Computed values

Task: estimate the r2SCAN+D3(BJ) result for sulfurous anhydride [#4].
Answer: atomic volume 17.3 Å³ per atom
When SO2 (Aea2) is measured, the volume is 18.45 Å³/atom (143 K, diffraction).

Q: What does MS1 give for orthorhombic MnCoSi [Pnma] (+1% biaxial strain in the (001) plane)?
A: The theoretical energy gap is 0.00 eV.

Task: estimate the GGA-PBEsol result for La6Sn3O2 [#139] (under biaxial strain of +2.4% in the (001) plane).
Answer: atomic volume 29.0 Å³ per atom

Q: What does GGA-PBEsol give for Au2InBi3 [#123]?
A: The atomic volume is 24.9 Å³ per atom.

Q: What does GGA-PBEsol give for FePd8 [I4/mmm] (spins alternating (001) planes)?
A: The electronic density of states near the Fermi level (within about 0.4 eV) is 1.169 states/eV per atom, the highest spin moment of any atom is 3.297 μB and the E − E_FM (reference started ferromagnetic) is 48.19 meV per Fe atom.

Q: What does PBEsol+SOC give for TiVCr2N4 [#47] (P = 6 GPa) (remark: doubtful)?
A: The net spin moment is 0.51 μB/atom.

Task: estimate the GGA-PBEsol result for VPd5Si [#123].
Answer: electronic density of states near the Fermi level (within about 0.2 eV) 0.654 states/eV per atom, spin polarisation of the electronic states near the Fermi level 84.26 %, Voigt–Reuss–Hill shear modulus 82.62 GPa, Hill-averaged Young's modulus 217.7 GPa, second-order elastic constant C11 287.0 GPa and second-order elastic constant C12 167.3 GPa

Task: estimate the HSE06 result for Ag3LaZr2 [P4/mmm].
Answer: theoretical energy gap 0.00 eV

Task: estimate the HSE06+D3 result for C6N4 [P-43m].
Answer: theoretical energy gap 5.26 eV

Q: What does r²SCAN give for CrIrCoSn [#216]?
A: The electronic density of states near the Fermi level (within about 0.2 eV) is 0.520 states/eV per atom, the average v_F is 2.140 10⁵ m/s, the spin polarisation of the electronic states near the Fermi level is 88.39 % and the highest spin moment of any atom is 2.595 μB.

Q: What does LDA give for LaPtPdIn2 [P4/nmm] (remark: doubtful)?
A: The electronic density of states near the Fermi level (within about 0.2 eV) is 0.686 states/eV per atom.

Task: estimate the RPA@r2SCAN result for HgSbAs [#160] (remark: doubtful: it includes the strain energy of another functional's geometry).
Answer: formation energy from the elements 0.07 eV per atom

Q: What does r2SCAN+rVV10 give for HfPtS4 [#164]?
A: The atomic volume is 20.6 Å³ per atom.

Task: estimate the GGA-PBEsol result for GdOH [#166] (in the unit cell of AcOH).
Answer: ⟨d_NN⟩ 2.321 Å and mean Gd-site bond distance (CN = 8) 2.566 Å

Q: What does MACE-MPA-0 (machine-learned potential) give for Nb3Ru5Ni4 [#47]?
A: The minimum optical phonon frequency ω_min at the Γ point (imaginary modes negative) is 90.37 cm⁻¹.

Q: What does r²SCAN give for Zn5HgTe6 [#1] (remark: doubtful)?
A: The hole effective mass (harmonic mean over directions) is 0.328 mₑ.